MACE-MPA-0+D3(BJ) (machine-learned potential) gives monoclinic ordered NaSi0.5Ge0.5H3 [#6] an atomic volume of 13.0 Å3/atom. vdW-DF2 predicts that monoclinic ordered MgLaCuSi1.5Ge0.5 [#5] has a theoretical band gap of 0.00 eV. PET-OMat-S (machine-learned potential) gives L12 Ni3Ge ([111] axis strained uniaxially by +1.6%) (remark: without LO-TO splitting) a highest phonon wavenumber at q = 0 (without LO–TO splitting) of 288 cm-1. HISS predicts that CuAl2-type Fe2B has a magnetic moment of 1.73 Bohr magnetons per atom. Experimentally, it has a saturation moment per atom of 1.27 μB (0 K, absolute saturation). WC gives tetragonal ordered Mg0.5Hg0.5Te [#115] a theoretical band gap of 0.75 eV. MACE-MPA-0 (machine-learned potential) gives Ba2SrS3 [P-3m1] a single-crystal elastic constant C44 of 31.96 GPa, a Poisson's ratio from the Hill-averaged bulk and shear moduli of 0.245, a longitudinal wave speed cL in a polycrystal of 4.484 km/s, a vt (polycrystal) of 2.606 km/s and a θD from the mean sound velocity of 271.8 K. HSE12s+SOC gives tetragonal TaWCo6 [#123] a theoretical band gap of 0.00 eV. SevenNet-l3i5 (machine-learned potential) gives PdAuSb2 [P-3m1] a bulk modulus B0 of 90 GPa. MACE-MPA-0 (machine-learned potential) predicts that tetragonal Sc2HfAg [#123] (remark: without LO-TO splitting) has a highest phonon wavenumber at q = 0 (without LO–TO splitting) of 176 cm-1. PET-MAD-S 1.6 (machine-learned potential) predicts that orthorhombic Sr2IrZn [#38] has a ΔEf of -0.32 eV/atom. MACE-MPA-0 (machine-learned potential) predicts that tetragonal TiAlSe [#129] has a ΔEf of -0.67 eV/atom. PET-OMat-S (machine-learned potential) predicts that periclase (MgO) (+2.4% (110) biaxial strain) has an atomic volume of 10.0 Å3/atom. As measured, unstrained MgO (Fm-3m) has a volume of 9.35 Å³/atom (300 K, diffraction). r²SCAN+rVV10 gives rhombohedral ordered Mg0.5Zn0.5S0.75Te0.25 [#160] (+1.5% (0001) biaxial strain) a theoretical band gap of 0.81 eV. r²SCAN predicts that orthorhombic ordered Hf0.5Ti0.5Te2 [#44] (remark: doubtful: the cell's symmetry or starting geometry may have kept it from a lower structure) has a DOS within ~0.4 eV of EF of 0.515 states/eV per atom. r²SCAN gives tetragonal Al4CN2O [#121] (pressurized to 12 GPa) an atomic volume of 10.2 Å3/atom. PBEsol gives trigonal FeCu3C6N6 [#162] (remark: without LO-TO splitting) a highest phonon wavenumber at q = 0 (without LO–TO splitting) of 2167 cm-1. PBEsol gives rhombohedral LuLiSTe [#166] an atomic volume of 23.3 Å3/atom. SevenNet-0 (machine-learned potential) gives CdHfN2 [P3m1] an atomic volume of 13.8 Å3/atom. r²SCAN+rVV10 gives trigonal Ca2MnI6 [#162] an atomic volume of 38.1 Å3/atom. PBEsol predicts that orthorhombic Ta7Al [#65] has a bulk modulus B0 of 193 GPa. MS-PBEl gives Fe3PdC [Pm-3m] an atomic volume of 11.5 Å3/atom. HSE06 predicts that Ge2ZrTiO8 [Cmm2] has a theoretical smallest valence-to-conduction band gap at the same k-point of 3.612 eV. PBEsol predicts that rhombohedral CaPtAuIn [#160] has an orientationally averaged ρλ figure of merit of 11.51 10⁻¹⁶ Ω m², a product of resistivity and electron mean free path in the ab plane of 9.588 10⁻¹⁶ Ω m², a ρλ figure of merit for c-axis transport of 19.17 10⁻¹⁶ Ω m², a Poisson's ratio from the Hill-averaged bulk and shear moduli of 0.296, a longitudinal wave speed cL in a polycrystal of 2.954 km/s and a vt (polycrystal) of 1.591 km/s. LDA predicts that MgCdZn2Te4 [I-4] has an atomic volume of 30.2 Å3/atom. PBEsol predicts that tetragonal ZrV2N3 [#123] (using the ZrTi2N3 cell parameters) has a DOS within ~0.4 eV of EF of 0.815 states/eV per atom, a near-EF spin polarization of 21.32 % and a maximum spin magnetic moment on a single atom of 0.705 μB. HSE06 predicts that monoclinic Sr2SnO2SeS [#8] has a theoretical band gap of 3.07 eV. TM gives rhombohedral In3Al2N2P3 [#160] (remark: doubtful: it includes the strain energy of another functional's geometry) a ΔEf of -0.21 eV/atom. SevenNet-0 (machine-learned potential) predicts that tetragonal SrMgSn3 [#119] has a bulk modulus B0 of 29 GPa. HSE06 gives hexagonal BaPt3B2 [#191] (using the BaRh3B2 cell parameters) a theoretical band gap of 0.00 eV. revTPSS predicts that hexagonal ZrRuAl [#189] (remark: doubtful: it includes the strain energy of another functional's geometry) has a ΔEf of -0.60 eV/atom. vdW-DF2 gives 4H-ZnS (pressurized to 5 GPa) an atomic volume of 20.1 Å3/atom. When ZnS (4-layer polytype, P63mc) at ambient pressure is measured, the volume is 19.81 Å³/atom (diffraction). PBEsol predicts that monoclinic ordered La2Sc2Se0.5S0.5 [#12] has a θD from the mean sound velocity of 164.9 K.